First-principles data

[PBE+U] BaCo₂HfO₆ (R3̄c): volume = 15.8 Å³ per atom
[GGA-PBEsol] ZnTe: calculated band gap = 1.24 eV; vs experiment: band gap 2.39 eV (2 K)
[GGA-PBE] WMoS4, sheet, -1% biaxial strain in its plane (remark: without LO-TO splitting): highest zone-center phonon = 452 cm⁻¹
[GGA-PBEsol] Ca₂ZrTiO₆ (Fm3̄m): lowest optical phonon at the zone centre (negative if imaginary) = -224.6 cm⁻¹
[GGA-PBE] In₂PtBi₂ (C2/c): shortest distance from Bi to its first shell of neighbours = 2.928 Å, longest distance from Bi to its first shell of neighbours = 2.953 Å
[GGA-PBEsol] WCu (R-3m): formation energy = 0.41 eV per atom
[LDA] Hf3ZrO8 (P-42m): calculated band gap = 4.26 eV
[HSE06@PBE] Si₂CO₆ (C2): calculated band gap = 8.07 eV